{"compound": "In4Te2SeS", "space_group": "P3m1, #156", "method": "LDA", "remark": "without LO-TO splitting", "ω_max(Γ) [cm^-1]": 242}
{"compound": "double perovskite Ba2MgWO6", "system": "(001) biaxial strain, ε = -1.6%", "method": "HSE06@PBE", "theoretical energy band gap [eV]": 4.60}
{"compound": "Cd6S3SeTe2", "space_group": "P3m1", "method": "PET-OMat-S (machine-learned potential)", "atomic volume [Å³ per atom]": 30.0}
{"compound": "Pb4SnSeTe4", "space_group": "Imm2, #44", "system": "+2.4% strain applied along the [001] axis", "method": "PET-OMat-S (machine-learned potential)", "atomic volume [Å³ per atom]": 34.3}
{"compound": "KBiTi2O6", "space_group": "P4/mmm, #123", "system": "under 2.5 GPa", "method": "r2SCAN", "atomic volume [Å³ per atom]": 11.7}
{"compound": "chalcopyrite CuGaSe2", "system": "-0.5% strain applied along the [001] axis", "method": "PBEsol+D3(BJ)", "E_strained − E_unstrained [meV atom⁻¹]": 0.084, "uniaxial stress (tension positive) [GPa]": -0.250}
{"compound": "Ca2MnF6", "space_group": "Cmce", "method": "PBE+U", "net magnetic moment μ [μB per atom]": 0.00}
{"compound": "Ti6GaAl5", "space_group": "C2/m, #12", "method": "r2SCAN", "density of states N(E) averaged over approximately EF ± 0.4 eV [states/eV per atom]": 0.763}
{"compound": "Ba2HfO4", "space_group": "I4/mmm, #139", "system": "-1% strain applied along the [001] axis", "method": "HSE06@PBE", "theoretical direct band gap [eV]": 5.224}
{"compound": "LaCrGe3", "space_group": "P63/mmc, #194", "system": "under biaxial strain of +3% in the (11-20) plane, other dimensions fixed", "method": "PBE", "density of states N(E) averaged over approximately EF ± 0.2 eV [states/eV per atom]": 0.495, "spin polarization near the Fermi level [%]": -7.07, "largest atomic spin magnetic moment [Bohr magnetons]": 1.719, "E_strained − E_unstrained [meV atom⁻¹]": 20.99, "average in-plane stress (σxx + σyy)/2 (tensile > 0) [GPa]": 5.349, "experimental value": "unstrained LaCrGe3 (hexagonal BaNiO3-type, P63/mmc): ordered moment 1.25 μB (for Cr)"}
{"compound": "AlSb", "method": "PBEsol", "theoretical energy band gap [eV]": 1.13, "experimental value": "band gap 1.62 eV (300 K)"}
{"compound": "SrCo2Cr2O8", "space_group": "R-3", "method": "r2SCAN", "largest atomic spin magnetic moment [Bohr magnetons]": 3.030}
{"compound": "Nb3Sb", "space_group": "Pm-3n, #223", "system": "(001) biaxial strain, ε = -1.2%", "method": "LDA", "atomic volume [Å³ per atom]": 17.3, "experimental value": "unstrained Nb3Sb (Pm-3n): volume 18.24 Å³/atom (diffraction)"}
{"compound": "MnCo", "space_group": "P-6m2, #187", "method": "MEAM (force field)", "softest optical mode frequency at q = 0 (negative if unstable) [cm^-1]": 141.2}
{"compound": "TlLiI2", "space_group": "P4/mmm, #123", "method": "PBEsol", "electron effective mass m* [m_e]": 0.49}
{"compound": "Co3Pt3Ni2", "space_group": "Pmm2, #25", "method": "EAM (force field)", "remark": "without LO-TO splitting", "ω_max(Γ) [cm^-1]": 268}
{"compound": "NiFe", "space_group": "P2/m, #10", "system": "[100]–[010] shear strain: +2.25%", "method": "vdW-DF-cx", "net magnetic moment μ [μB per atom]": 1.62, "experimental value": "unstrained Fe0.5Ni0.5 (alloy, Fm-3m): saturation moment per atom 1.69 μB (experimental value quoted from Swartzendruber et al.)"}
{"compound": "HfSnSe4", "space_group": "P-3m1, #164", "method": "SevenNet-0 (machine-learned potential)", "remark": "doubtful: it includes the strain energy of another functional's geometry", "formation enthalpy [eV/atom]": -0.83}
{"compound": "WMo3N2", "space_group": "Imm2, #44", "method": "PET-OMAD-S (machine-learned potential)", "atomic volume [Å³ per atom]": 11.9}
{"compound": "HfZrGe2O8", "space_group": "I-4, #82", "method": "MACE-MPA-0 (machine-learned potential)", "formation enthalpy [eV/atom]": -2.73}
{"compound": "Pt4SiGe3", "space_group": "Pm, #6", "method": "r2SCAN", "density of states N(E) averaged over approximately EF ± 0.2 eV [states/eV per atom]": 0.233}
{"compound": "Cs2SnI6", "space_group": "Fm-3m", "method": "r2SCAN", "theoretical direct band gap [eV]": 0.222}
{"compound": "SnSi2Ge3", "space_group": "Imm2", "system": "+1% uniaxial strain along [001]", "method": "r2SCAN", "longest center-to-vertex distance in the Sn coordination polyhedron [angstrom]": 2.649, "average lateral strain [%]": -0.265}
{"compound": "Sr2RuZrO6", "space_group": "I4/m, #87", "method": "PBEsol", "total DOS at the Fermi energy [states/eV per atom]": 0.263, "spin polarization near the Fermi level [%]": -99.98, "largest atomic spin magnetic moment [Bohr magnetons]": 1.388}